DFT results

GaVC2 [P63mc]
functional: PET-MAD-S 1.6 (machine-learned potential)
energy of formation: 0.27 eV/atom

Y2O3 [P21/m]
functional: revPBE
remark: doubtful: it includes the strain energy of another functional's geometry
energy of formation: -3.35 eV/atom
measured: Y2O3 (Ia-3): formation enthalpy = -1905.3 kJ/mol, or -3.9494 eV/atom (298 K)

TiMoFe2 [P4/mmm]
functional: PBE
energy of formation: -0.10 eV/atom

IrCoGeSi [P21]
functional: PBE
energy of formation: -0.34 eV/atom

Mo2Cr2CN3 [P3m1]
functional: SevenNet-l3i5 (machine-learned potential)
energy of formation: -0.37 eV/atom

CdZnGa4O8 [F-43m]
functional: LAK
remark: doubtful: it includes the strain energy of another functional's geometry
energy of formation: -2.04 eV/atom

Cd2Hg2SSe3 [Pm]
functional: PBE
energy of formation: -0.43 eV/atom

Pt4Tl2Bi3I3 [Cm], isolated sheet, 1 layer
functional: PET-MAD-S 1.6+D3(BJ) (machine-learned potential)
energy of formation: -0.22 eV/atom

Cd3HgTe4 [P-43m]
functional: SevenNet-l3i5+D3(BJ) (machine-learned potential)
energy of formation: -0.30 eV/atom

hawleyite (CdS)
functional: LDA
energy of formation: -0.71 eV/atom
measured: formation enthalpy = -148 kJ/mol (give or take 0.022, at 298 K, by oxide melt solution calorimetry)

Co2NiSi6 [P-3m1]
functional: SevenNet-l3i5 (machine-learned potential)
energy of formation: -0.47 eV/atom

ZrTiN2 [P4/mmm]
functional: MACE-MPA-0 (machine-learned potential)
energy of formation: -1.68 eV/atom

Ga2B2N2SbAs [Pm]
functional: vdW-DF-cx
remark: doubtful: it includes the strain energy of another functional's geometry
energy of formation: -0.19 eV/atom

Al3NPSb [Cm]
functional: PBEsol
energy of formation: -0.49 eV/atom

PdTaNbS6, isolated sheet
functional: PBE
energy of formation: -0.85 eV/atom

GeSc2SeS3 [Imm2]
functional: PBE
energy of formation: -1.28 eV/atom

MnN2O6 [Pa-3]
functional: PBEsol
energy of formation: -0.67 eV/atom
measured: MnN2O6 (phase not stated): formation enthalpy = -576.3 kJ/mol (298 K)

Cd3ZnSe4 [Amm2]
functional: AM05
energy of formation: -0.53 eV/atom

Ti3Nb [I4/mmm]
functional: PBEsol
remark: doubtful: it includes the strain energy of another functional's geometry
energy of formation: 0.08 eV/atom

TaW2N3 [P-6m2]
functional: PBEsol
energy of formation: -0.64 eV/atom

CdMg3Zn2O6 [P1]
functional: r2SCAN
remark: doubtful: it includes the strain energy of another functional's geometry
energy of formation: -2.20 eV/atom

MnP-type CrP [Pnma]
functional: LDA
remark: doubtful: it includes the strain energy of another functional's geometry
energy of formation: -0.65 eV/atom
measured: formation enthalpy = -106.7 kJ/mol (298 K, relative to red phosphorus)

Pt4Se3S5, isolated sheet
functional: PBE
energy of formation: -0.40 eV/atom

1T-PtSSe
functional: LDA
remark: doubtful: it includes the strain energy of another functional's geometry
energy of formation: -0.43 eV/atom

MgZnF4 [I41md]
functional: PBEsol+D3(BJ)
remark: doubtful: it includes the strain energy of another functional's geometry
energy of formation: -2.90 eV/atom

Ti4PdPt3Sn4 [P-43m]
functional: AM05
remark: doubtful: it includes the strain energy of another functional's geometry
energy of formation: -0.72 eV/atom

InAlSbP [Cm]
functional: LDA
energy of formation: -0.22 eV/atom

PbHg2SeTe2 [Cm]
functional: LAK
remark: doubtful: it includes the strain energy of another functional's geometry
energy of formation: -0.16 eV/atom

Co2PtNiSi4 [Pm]
functional: r2SCAN
energy of formation: -0.53 eV/atom

YCd4SbSO3 [P4mm]
functional: MACE-MPA-0 (machine-learned potential)
energy of formation: -1.10 eV/atom

Li2Mg3As2Se [P4/mmm]
functional: PBEsol
energy of formation: -0.72 eV/atom

PdPt2Au2Ag [Amm2]
functional: PBE
remark: doubtful: it includes the strain energy of another functional's geometry
energy of formation: 0.02 eV/atom